DFT results

crystal, space group, system, method, remark, result, observed
orthorhombic FePt3B2, Fmm2, in the FeNi3B2 lattice, HSE06, -, density of states within about 0.2 eV of the Fermi level 0.290 states/eV per atom; spin polarisation near the Fermi level -13.60 %; largest spin moment on one atom 2.648 μB, -
rhombohedral InBiO3, R-3, 2 GPa, PBEsol, -, static permittivity 25.3, "InBiO3 (Pnma): static permittivity 45 (film, impedance analyser)"
tetragonal Ca4La2AlInO2, I4/mmm, -, PBEsol, doubtful: the cell and its end members may not have kept one structure, energy of mixing from Ca2LaAlO and Ca2LaInO in the P4/mmm structure 0.833 meV/atom, -
tetragonal AgCuAl2S4, I-42m, -, PBEsol, -, hole mass (harmonic mean over directions) 0.542 m_e; shear modulus (Hill average) 26.95 GPa; Young's modulus (Hill average) 73.17 GPa; elastic constant C11 109.5 GPa; elastic constant C12 77.96 GPa, -
rhombohedral YIrH6, R-3m, -, LDA, -, volume 7.8 Å³/atom, -
AuInAt4, I-4, -, r2SCAN, -, lowest optical phonon at the zone centre (negative if imaginary) 14.14 cm⁻¹, -
orthorhombic Mg2HgZnTeSe3, Pmm2, -, mBEEF, -, hole mass (harmonic mean over directions) 0.348 m_e; energy of mixing from Mg2HgZnTe4 and Mg2HgZnSe4 in the Pmm2 structure 19.46 meV/atom, -
monoclinic ZrWMoN2, Cc, -, r2SCAN, -, phonon-limited resistivity at 300 K 56.5 μΩ cm, -
tetragonal In5AlP6, P-4m2, -, r2SCAN, -, computed smallest direct gap 1.361 eV, -
cubic CrCo2Al, Fm-3m, "biaxial ε_∥ = +1%, (001) plane", PET-OMat-S (machine-learned potential), without LO-TO splitting, top optical phonon 347 cm-1, -
tetragonal HfNbMo2, P4/mmm, -, PET-OMAD-S (machine-learned potential), without LO-TO splitting, top optical phonon 228 cm-1, -
TiTe2, R3m, -, r²SCAN+D3(BJ), -, volume 27.6 Å³/atom, TiTe2 (P-3m1): volume 26.76 Å³/atom (diffraction)
tetragonal ZrPdAg2, I4/mmm, -, PBEsol, -, volume 17.0 Å³/atom, -
Ba2ZrTiN4, I-4, -, r2SCAN, -, volume 18.2 Å³/atom, -
cubic NaAgSe, F-43m, -, rSCAN, -, volume 23.0 Å³/atom, -
Si5C3SnGe, Cm, -, PBEsol, -, transverse speed of sound in a polycrystal 4.334 km/s; elastic Debye temperature 592.3 K, -